{"compound": "Mg3NiO4", "space_group": "Pmmn", "method": "r2SCAN+U", "remark": "the magnetic order is undecided", "maximum on-site magnetic moment [Bohr magnetons]": 1.67, "saturation magnetization [T]": 0.00, "lowest energy among non-FM spin configurations, referenced to FM [meV per magnetic atom]": 0.0}
{"compound": "CaGd2ThS6", "space_group": "Pmn2_1", "method": "HSE", "theoretical electronic band gap [eV]": 1.3}
{"compound": "Cr4C3N", "space_group": "Fmm2", "method": "r²SCAN", "G [GPa]": 285, "elastic modulus (E) [GPa]": 681}
{"compound": "Cu2HgSnTe4", "space_group": "Pnma", "method": "r2SCAN+rVV10", "G [GPa]": 18, "elastic modulus (E) [GPa]": 45}
{"compound": "Hf6Ag2Hg4N3", "space_group": "C2/m", "system": "(13-2) surface", "method": "r²SCAN", "E_vac − E_F [eV]": 3.8}
{"compound": "ReSiP", "space_group": "P3m1", "system": "(0001) surface plane", "method": "r²SCAN", "remark": "may be polar", "specific surface energy [J/m^2]": 2.2}
{"compound": "Na2Pd9Hg", "space_group": "P4/mmm", "system": "(001) surface plane", "method": "r²SCAN", "specific surface energy [J/m^2]": 1.2}
{"compound": "Ta2Ir8Si", "space_group": "P4/mmm", "method": "r²SCAN", "net magnetization [μ_B/atom]": 0.0}
{"compound": "BeGa23Nb5PO48", "space_group": "P1", "method": "r²SCAN", "calculated density [g/cm³]": 5.49, "E_hull (compound itself excluded from the hull) [meV atom⁻¹]": 56}
{"compound": "InPSe2S2", "space_group": "P1", "system": "(-111) surface", "method": "HSE06, as a correction to r2SCAN+rVV10", "remark": "from the mean of two faces 0.8 eV apart; about 0.4 eV more on a face of like energy", "HSE06 ionization potential of the most stable surface [eV]": 6.67, "EA (HSE06) [eV]": 3.84}
{"compound": "AgCd2AlTe4", "space_group": "I-4", "method": "HSE06+D3", "net magnetization [μ_B/atom]": 0.0}
{"compound": "Sc2CoRu", "space_group": "Fm-3m", "system": "(110) surface", "method": "r²SCAN", "specific surface energy [J/m^2]": 2.0}
{"compound": "Ga3AlN4", "space_group": "Cmc2_1", "method": "HSE", "theoretical minimum vertical gap between the valence and conduction bands [eV]": 3.77, "calculated density [g/cm³]": 5.45, "E_hull (compound itself excluded from the hull) [meV atom⁻¹]": 3, "expt.": "Ga3AlN4 (alloy, P63mc): band gap 3.95 eV (film, 106 nm, 300 K, spectroscopic ellipsometry)"}
{"compound": "Ba7Cu8PdSi16O48", "space_group": "P1", "method": "HSE", "formation energy per atom [eV/atom]": -2.5}
{"compound": "Mn3Co2As5", "space_group": "R-3m", "system": "(01-18) surface plane", "method": "r²SCAN", "specific surface energy [J/m^2]": 0.9}
{"compound": "InGa3Se5", "space_group": "C2", "system": "(112) surface", "method": "r2SCAN+rVV10", "specific surface energy [J/m^2]": 0.4}
{"compound": "AcCuSe2", "space_group": "P2_1/c", "method": "HSE", "theoretical electronic band gap [eV]": 1.8}
{"compound": "ScAl3C3", "space_group": "R3m", "method": "r²SCAN", "average volume per atom [A^3/atom]": 12, "expt.": "ScAl3C3 (P63/mmc): volume 11.68 Å³/atom (diffraction)"}
{"compound": "LiV6O7", "space_group": "R-3", "method": "HSE", "net magnetization [μ_B/atom]": 0.1}
{"compound": "Ta2VCdP2S2", "space_group": "R-3m", "method": "r²SCAN", "formation energy per atom [eV/atom]": -0.9}
{"compound": "Mg4Mo6O15", "space_group": "Fmm2", "method": "r²SCAN", "G [GPa]": 91, "elastic modulus (E) [GPa]": 224}
{"compound": "Pd2Cu", "space_group": "P-3m1", "method": "r²SCAN", "average volume per atom [A^3/atom]": 14}
{"compound": "CsRh4Ge3", "space_group": "P4/nmm", "system": "(001) surface", "method": "r2SCAN+rVV10", "specific surface energy [J/m^2]": 0.5}
{"compound": "Li2Fe2O3", "space_group": "C2", "system": "(001) surface plane", "method": "r2SCAN+U+rVV10", "specific surface energy [J/m^2]": 0.7}